First-principles data

Q: What does B3LYP give for perovskite KZnF3 in Pm-3m?
A: The ΔE_f is -2.81 eV per atom.

Experiment gives Na2MoO4 (Fd-3m) a formation enthalpy of -1470 kJ/mol (solution calorimetry).
Q: What does vdW-DF-cx give for sodium molybdate (Na₂MoO₄) in Fd3̄m?
A: The ΔE_f is -2.13 eV per atom.

As measured, CdTe (F-43m) has a formation enthalpy of -100.8 kJ/mol, or -0.5224 eV/atom (cubic, 298 K).
Q: What does r2SCAN meta-GGA give for cadmium telluride (CdTe)?
A: The ΔE_f is -0.57 eV per atom.

Task: estimate the r2SCAN meta-GGA result for α-KLuW.
Answer: ΔE_f -2.76 eV per atom